First-principles data

When orthorhombic Ti4PbN2 in No. 63 is calculated with DFT (PBEsol), the volume is 13.3 A^3/atom. We ran GFN1-xTB (tight binding) on trigonal NbWMoSe6 in No. 156 (remark: doubtful: it relaxed to a cell whose proportions differ from the given one's by over 8%) and found that its volume is 18.6 A^3/atom. We ran r2SCAN+D3(BJ) on monoclinic C4H6S4 in No. 14 and found that its volume is 12.6 A^3/atom. As measured, it has a volume of 13.47 Å³/atom (293 K, diffraction). When triclinic C6H10N22O4 in No. 2 is calculated with rVV10, the volume is 10.0 A^3/atom. Experimentally, it has a volume of 10.11 Å³/atom (173 K, diffraction). We ran PET-MAD-S 1.6+D3(BJ) (machine-learned potential) on triclinic CH3N3O2S in No. 2 (pressurized to 1.5 GPa) and found that its volume is 10.2 A^3/atom. In the lab, CH3N3O2S (P-1) at ambient pressure shows a volume of 11.45 Å³/atom (120 K, diffraction). We ran rVV10 on C10H8N2S2 in P21/c (at 2 GPa) and found that its volume is 9.5 A^3/atom. In experiments on C10H8N2S2 (P21/c) at ambient pressure, the volume is 10.94 Å³/atom (153 K, diffraction). We ran PET-OMat-S (machine-learned potential) on YbLa2O4I in P4/mmm (+3% biaxial strain in the (001) plane) and found that its volume is 20.5 A^3/atom. We ran r2SCAN meta-GGA on monoclinic Cr3WB4 in No. 7 and found that its volume is 8.8 A^3/atom. When tetragonal AgIn5 in No. 140 (pressurized to 3 GPa) is calculated with SevenNet-l3i5 (machine-learned potential), the volume is 24.4 A^3/atom. When cubic TaCu3 in No. 225 is calculated with MACE-MPA-0 (machine-learned potential), the volume is 13.5 A^3/atom. We ran r2SCAN+D3(BJ) on cubic CH4 in No. 217 (pressurized to 0.5 GPa) (remark: doubtful: two programs disagree under rVV10) and found that its volume is 8.4 A^3/atom. When orthorhombic SrZrO3 in No. 62 (ε_biax = +2% in the (100) plane) is calculated with PET-OMat-S (machine-learned potential), the volume is 14.5 A^3/atom. As measured, unstrained SrZrO3 (Pnma) has a volume of 13.79 Å³/atom (diffraction). When trigonal YbZn2P2 in No. 164 is calculated with HSE06 hybrid DFT, the volume is 19.2 A^3/atom. When it is measured, the volume is 19.02 Å³/atom (diffraction). We ran SevenNet-l3i5+D3(BJ) (machine-learned potential) on Bi2SSe2 in R3m and found that its volume is 27.1 A^3/atom. We ran rev-vdW-DF2 on hexagonal WTiS2Se2 in No. 187 and found that its volume is 19.7 A^3/atom. When tetragonal Rb2InAuH6 in No. 139 is calculated with r2SCAN meta-GGA, the volume is 14.9 A^3/atom. When rhombohedral Ag3CuBr8 in No. 166 (pressurized to 1 GPa) is calculated with revTPSS, the volume is 24.6 A^3/atom. When C11b Cr2Al in I4/mmm is calculated with r2SCAN+rVV10, the volume is 12.3 A^3/atom. We ran r2SCAN meta-GGA on cubic Sc2Hg3Sb4 in No. 215 (uniaxially strained by +2.4% along [110]) and found that its volume is 32.1 A^3/atom. We ran rev-vdW-DF2 on monoclinic Se in No. 15 (pressurized to 4 GPa) and found that its volume is 24.3 A^3/atom. Measurements on Se (P21/c) at ambient pressure find a volume of 29.81 Å³/atom (299 K, diffraction). When B2 IrAl (uniaxially strained by +3% along [110]) is calculated with DFT-LDA, the volume is 13.3 A^3/atom. When triclinic SnTeS4 in No. 2 (ε_biax = -0.5% in the (100) plane) is calculated with r2SCAN+D3(BJ), the volume is 23.8 A^3/atom. We ran mBEEF on tetragonal Mn4HgO5 in No. 87 (in the ferromagnetic phase) and found that its volume is 12.1 A^3/atom. When monoclinic C7H3F2Bi in No. 11 is calculated with MACE-MPA-0+D3(BJ) (machine-learned potential), the volume is 13.0 A^3/atom. When orthorhombic Mn2Fe3Zn3 in No. 47 is calculated with r2SCAN meta-GGA, the volume is 12.9 A^3/atom. We ran MACE-MPA-0 (machine-learned potential) on BaRhPO6 in P-31c and found that its volume is 14.2 A^3/atom. We ran PET-OMat-S (machine-learned potential) on orthorhombic ordered Sn0.2Ge0.8Se in No. 71 (uniaxially strained by +2% along [001]) and found that its volume is 24.0 A^3/atom. When monoclinic K2AcBiTe4 in No. 10 is calculated with DFT (PBEsol), the volume is 38.2 A^3/atom. We ran r2SCAN meta-GGA on monoclinic Al2Se3S2 in No. 8 (uniaxially strained by +2% along [010]) and found that its volume is 24.0 A^3/atom. We ran HSE06 hybrid DFT on tetragonal Nb2TaAu2 in No. 139 and found that its volume is 17.5 A^3/atom. We ran DFT (PBEsol) on trigonal Pd2Au2Sn in No. 156 and found that its volume is 18.4 A^3/atom. When Y8C2BiPb3 in Amm2 is calculated with PET-MAD-S 1.6 (machine-learned potential), the volume is 26.6 A^3/atom.